Calculated properties

NiAs-type chromium antimonide, starting from the orthorhombic Pnma phase / MACE-MPA-0 (machine-learned potential) / ΔE_f 0.09 eV atom⁻¹; vs experimental value: formation enthalpy -6 kJ/mol (give or take 0.028, at 298 K, by direct synthesis calorimetry)
8H-zinc sulfide / PBE+D3 (remark: doubtful: it includes the strain energy of another functional's geometry) / ΔE_f -0.92 eV atom⁻¹; vs experimental value: ZnS (zinc blende, F-43m): formation enthalpy -203 kJ/mol, or -1.05 eV/atom (298 K)
indium nitride, (101̄0) in-plane biaxial strain of -1.5% / PET-OMat-S (machine-learned potential) / mean atomic volume 15.8 Å^3/atom; vs experimental value: unstrained InN (P63mc): volume 15.39 Å³/atom (diffraction)
MgFeO₂ (space group No. 47), (001) in-plane biaxial strain of +1% / DFT-LDA / largest single-site spin moment (m_max) 3.267 μB / strain energy per atom 1.705 meV atom⁻¹ / average in-plane stress (σ_xx + σ_yy)/2 (tensile > 0) 3.326 GPa
Mg2AsI (space group R3m) / optB88-vdW / CBM effective mass 0.16 m_e
NbIrCoAl (space group No. 99) / GGA-PBEsol / mean atomic volume 13.5 Å^3/atom
Mg₂Zn₂S₃Se (space group No. 156) / PBEsol0 / calculated bandgap 3.60 eV
GeSnO₄ (space group No. 14), (001) in-plane biaxial strain of +1.6% / PET-MAD-S 1.6 (machine-learned potential) / mean atomic volume 10.9 Å^3/atom
zirconium titanate (space group No. 65), (100) in-plane biaxial strain of -0.8% / rigid-ion Morse (force field) (remark: without LO-TO splitting) / maximum zone-center phonon frequency (no LO-TO splitting) 928 cm^-1; vs experimental value: unstrained ZrTiO4 (alloy, Pbcn): highest zone-centre phonon 799 cm⁻¹ (Raman spectroscopy)
Nb6InSn (space group Pm-3) / GGA-PBEsol / electronic density of states near the Fermi level (within about 0.2 eV) 1.473 states/eV per atom
HfWCoSi₂ (space group No. 119), (001) in-plane biaxial strain of +3% / GGA-PBEsol / mean atomic volume 15.1 Å^3/atom
HgZn₂SeTe₂ (space group No. 156), (0001) in-plane biaxial strain of -3.6% / PBEsol+D3(BJ) / strain energy per atom 19.83 meV atom⁻¹ / average in-plane stress (σ_xx + σ_yy)/2 (tensile > 0) -3.336 GPa
PbSi₂Ge₃ (space group No. 20) / rSCAN (remark: doubtful: it includes the strain energy of another functional's geometry) / energy relative to the ordered I4̄m2 structure -22.14 meV atom⁻¹
Ga₃PNSb (space group No. 156) / PET-OMAD-S (machine-learned potential) / ΔE_f -0.03 eV atom⁻¹
CdHgS₂ (space group No. 115) / PBE+D3 / mean atomic volume 25.1 Å^3/atom
Fe2P-type barium iodide / PBE0@PBE / calculated minimum direct band gap 4.587 eV
zinc selenide, (001) in-plane biaxial strain of +1.2% / r2SCAN meta-GGA / hole conductivity effective mass (directional harmonic mean) 0.304 m_e / strain energy per atom 1.360 meV atom⁻¹ / average in-plane stress (σ_xx + σ_yy)/2 (tensile > 0) 0.954 GPa; vs experimental value: unstrained ZnSe (zincblende, F-43m): hole mass 0.6 m_e
TiYAl₂O₆ (space group No. 123) / MACE-MPA-0 (machine-learned potential) / mean atomic volume 9.9 Å^3/atom
Mg₂ZnO₃ (space group No. 164), [0001] axis strained uniaxially by -3% / PBE+D3 / strain energy per atom 7.971 meV atom⁻¹ / uniaxial normal stress (compression negative) -8.645 GPa
indium phosphide / GW (G0W0@LDA) / calculated minimum direct band gap 1.002 eV; vs experimental value: band gap 1.34 eV (zincblende, 300 K, direct)
MgZn₂SSe₂ (space group No. 156), in the unit cell of CdZn₂SSe₂ / GGA-PBEsol (remark: without LO-TO splitting) / maximum zone-center phonon frequency (no LO-TO splitting) 328 cm^-1
willemite-II Si3N4 (space group I-43d), +1.5% uniaxial strain along [001] / GFN1-xTB (tight binding) / CBM effective mass 0.76 m_e; vs experimental value: Si3N4 (amorphous): electron mass 0.5 m_e (film, approximate value)
lithium manganese oxide (space group No. 74) / r2SCAN meta-GGA (remark: not the ground state; doubtful: it includes the strain energy of another functional's geometry) / ΔE_f -2.00 eV atom⁻¹; vs experimental value: LiMn2O4 (Fd-3m): formation enthalpy -1381 kJ/mol, or -2.044 eV/atom (298 K)
Zn₃S₂Se (space group No. 156), (0001) in-plane biaxial strain of +3.6% / GGA-PBEsol / total (electronic + ionic) dielectric constant 10.4
Ru2TiAl3 (space group Pmmm) / GGA-PBE (remark: without LO-TO splitting) / maximum zone-center phonon frequency (no LO-TO splitting) 380 cm^-1
AgSnF₆ (space group No. 2), (001) in-plane biaxial strain of +1.5% / DFT-LDA / electronic density of states near the Fermi level (within about 0.2 eV) 0.644 states/eV per atom / strain energy per atom 0.004 meV atom⁻¹ / average in-plane stress (σ_xx + σ_yy)/2 (tensile > 0) 0.477 GPa
CdHg4Te5 (space group I-4m2) / GGA-PBE / cell length a 4.718 Å / lattice parameter c 33.04 Å / crystal density 7.011 g cm⁻³ / average nearest-neighbour interatomic distance 2.878 Å / shortest Cd–neighbor distance in the first coordination shell 2.871 Å / d_max from Cd to its first coordination shell 2.871 Å
TlBe₂BO₃F₂ (space group No. 155), in the unit cell of CsBe₂BO₃F₂ / GGA-PBE / calculated minimum direct band gap 4.582 eV
Sc₂Ni₂SnTe (space group No. 160) / GGA-PBEsol / cell length a 4.281 Å / lattice parameter c 20.96 Å / crystal density 6.792 g cm⁻³ / average nearest-neighbour interatomic distance 2.583 Å / shortest Ni–neighbor distance in the first coordination shell 2.536 Å / d_max from Ni to its first coordination shell 2.682 Å
vacancy-ordered double perovskite Cs₂PdI₆, uniaxial ε_[110] = +2%, ε_⊥ = 0 / MACE-MPA-0 (machine-learned potential) (remark: without LO-TO splitting) / maximum zone-center phonon frequency (no LO-TO splitting) 183 cm^-1
Li₂SrTa₂S₇ (space group No. 139) / AM05 (remark: doubtful: the average over energy may be far from the value at the Fermi level itself, and can even change the other way) / electronic density of states near the Fermi level (within about 0.4 eV) 0.179 states/eV per atom
ScAlN₂ (space group No. 8), uniaxial ε_[001] = +3%, ε_⊥ = 0 / LAK / CBM effective mass 1.46 m_e